First-principles data

With mBJ, we obtain for CsAuTe (Pmma) (-3.6% biaxial strain in the (001) plane) a calculated E_gap of 1.52 eV. With GW (G0W0@PBE), we obtain for ordered Sn0.5Si0.5O2 (I-4, No. 82) a calculated E_gap of 5.78 eV. Calculations on zinc-blende CdS (F-43m) (+3% biaxial strain in the (111) plane) with GW (G0W0@PBE) yield a calculated E_gap of 1.54 eV. Experiment gives unstrained CdS (sphalerite, F-43m) a band gap of 2.42 eV (298 K). Calculations on SnGe4SSe4 (C2/m, No. 12) (ε_biax = +1.5% in the (001) plane) with DFT (PBE) yield a calculated E_gap of 0.00 eV. With DFT-LDA, we obtain for PbSnCs2I6 (P4/mmm, No. 123) a calculated E_gap of 0.59 eV. In the lab, PbSnCs2I6 (alloy, Pnma) shows a band gap of 1.35 eV (film, optical absorption onset). With r2SCAN meta-GGA, we obtain for rhombohedral BN a calculated E_gap of 4.68 eV. Experiment gives it an optical gap of 5.95 eV (3-layer polytype, 8 K, micro-photoluminescence). With r2SCAN meta-GGA, we obtain for VNa3O4 (I-42m, No. 121) a calculated E_gap of 4.33 eV. With DFT (PBEsol), we obtain for ordered AlAs0.5Sb0.5 (R3m, No. 160) a calculated E_gap of 0.44 eV.